Simulation summary

At the PET-OMAD-S+D3(BJ) (machine-learned potential) level, Mg3PAs (Cmme) (+1.2% uniaxial strain along [001]) shows a volume of 22 A^3/atom.
According to DFT-r2SCAN, orthorhombic SrTiO3 (Amm2, #38) has a volume of 12 A^3/atom. Measurements on SrTiO3 (Pm-3m) find a volume of 11.91 Å³/atom (diffraction).